First-principles data

Formula  Space group  System  Method  Remark  Result  lab value
lithium zirconium tungsten oxide (Li$_{2}$ZrWO$_{6}$)  R3, rhombohedral  -  r2SCAN  -  high-frequency relative permittivity 4.76; frequency of the softest optical mode at the Brillouin-zone center 155 cm⁻¹; maximum zone-center phonon frequency with LO-TO splitting 900 cm⁻¹; mean infrared-active phonon frequency 193 cm⁻¹  -
GaSiO$_{3}$  P$\bar{3}$1m, trigonal  -  r2SCAN  -  mean sound velocity (Debye average) 4.64 km s⁻¹; longitudinal sound velocity along the fastest direction 9.45 km s⁻¹; minimum sound velocity over all directions 3.07 km s⁻¹; acoustic impedance Z (polycrystal) 33.5 MRayl; Cahill's glass limit of the phonon thermal conductivity at 300 K 1.38 W m-1 K-1  -
VAl$_{2}$ intermetallic  I4$_{1}$/amd, tetragonal  -  r2SCAN  -  K$_{0}$ 135 GPa  -
sodium niobium oxide (NaNb$_{3}$O$_{6}$)  Immm, orthorhombic  -  HSE06  -  calculated energy gap 0.2 eV  -
tin selenide (SnSe$_{2}$)  Fd$\bar{3}$m, cubic  level: amset, length: 16, thickness: 5, oxide: 1, gates: 2, supply: 0.7, off: -8  DEVSIM and ngspice, from AMSET on r²SCAN's bands  with a gap too narrow to bar tunnelling  ring oscillator stage delay 11.1 ps; single-stage energy per cycle E$_{cycle}$ in the ring oscillator 3.91 fJ  -
HgTe$_{2}$O$_{2}$F$_{10}$  C2/c, monoclinic  -  r²SCAN+rVV10  -  net magnetization 0.0 μ_B/atom  -
Pr$_{2}$PdGa$_{7}$ intermetallic  P$\bar{4}$m2, tetragonal  -  r2SCAN  -  net transport spin polarization along the majority-spin direction 0.00 %; lowest plasma frequency ω$_{p}$ along any direction 2.85 eV; max. eigenvalue of the ω$_{p}$ tensor 3.98 eV; ρλ 22.3 10⁻¹⁶ Ω m²; best-axis resistivity scaling figure of merit ρ$_{0}$ × λ 19.0 10⁻¹⁶ Ω m²; worst-axis ρλ product 34.0 10⁻¹⁶ Ω m²  -
magnesium nickel oxide (MgNi$_{4}$O$_{8}$)  Imm2, orthorhombic  -  r²SCAN+U  -  V/N 10 Å^3/atom  -
iron niobium telluride (FeNbTe$_{3}$)  P2$_{1}$/m, monoclinic  no spin  r2SCAN  -  formation energy -0.2 eV atom⁻¹  -
thallium barium iron oxide (TlBa$_{2}$FeO$_{5}$)  Cmc2$_{1}$, orthorhombic  (130) facet  r²SCAN+U  -  surface energy γ 0.8 J m-2  -
Sr$_{4}$Zn intermetallic  Cmcm, orthorhombic  -  r2SCAN  -  formation energy -0.1 eV atom⁻¹  -
iron copper germanide (Fe$_{2}$CuGe$_{2}$)  Pnma, orthorhombic  -  r2SCAN  -  V/N 14 Å^3/atom  Fe2CuGe2 (Pmma): volume = 13.39 Å³/atom (diffraction)
Ag$_{2}$MgSiSe$_{3}$S  Pc, monoclinic  temperature: 300  HSE06  -  HSE06 BTE lattice thermal conductivity κ$_{L}$ in the best-conducting direction at 300 K 0.74 W m-1 K-1; isotopically pure mean κ$_{L}$ at 300 K (HSE06, BTE) 0.65 W m-1 K-1; four-phonon scattering fraction for heat-carrying phonons at 300 K (BTE, HSE06) 28.4 %; κ-weighted median phonon MFP (HSE06, BTE, 300 K) 46.3 nm; HSE06 lattice thermal conductivity in the a direction at 300 K from the phonon BTE 0.60 W m-1 K-1; b-axis lattice thermal conductivity at 300 K (HSE06, phonon BTE) 0.59 W m-1 K-1  -
terbium iron silicide (Tb$_{4}$Fe$_{29}$Si$_{5}$)  C2/m, monoclinic  -  r2SCAN  4f moments left out  net magnetization 1.8 μ_B/atom  -
Ca$_{6}$OS$_{5}$  C2/m, monoclinic  -  HSE06  -  formation energy -2.4 eV atom⁻¹  -
Cs3Bi7Se12  Cm  -  r²SCAN's bands fitted to HSE06's (with spin-orbit coupling)  -  HSE06+SOC band gap of the bands used 0.58 eV  -